DFT results

| formula | space group | system | functional | remark | result | observed |
|---|---|---|---|---|---|---|
| matlockite-type CaFCl | - | - | GGA-PBEsol | - | length of lattice vector a 3.851 Å; unit-cell parameter c 6.751 Å; mass density 3.135 g cm⁻³; mean nearest-neighbour (NN) spacing 2.536 Å; shortest Ca–neighbor distance in the first coordination shell 2.337 Å; maximum first-shell bond length around calcium 2.337 Å | a = 3.894, c = 6.818 Å (diffraction) |
| Li$_2$PtC$_2$ | P-3m1 | under uniaxial strain of +1% in the [11-20] direction | r²SCAN | doubtful | length of lattice vector a 3.831 Å | - |
| Li$_2$MnFeO$_4$ | P2 | biaxially strained by -1% in the (001) plane | GGA-PBE | - | length of lattice vector a 2.855 Å; unit-cell edge length b 5.855 Å; mass density 4.313 g cm⁻³; mean nearest-neighbour (NN) spacing 1.985 Å; shortest O–neighbor distance in the first coordination shell 1.911 Å; perpendicular strain ε$_⊥$ along the (001) normal 1.213 % | - |
| orthorhombic SiS$_2$ | - | under uniaxial strain of -1.5% in the [010] direction | PBE+D3(BJ) | - | length of lattice vector a 5.452 Å; unit-cell edge length b 9.402 Å; unit-cell parameter c 5.523 Å; mass density 2.163 g cm⁻³; mean nearest-neighbour (NN) spacing 2.140 Å; shortest Si–neighbor distance in the first coordination shell 2.140 Å | SiS2 (Ibam): a = 5.564 Å (structure determination, on the paper's own axes); unstrained SiS2 (orthorhombic, Ibam): density 2.02 g/cm³ |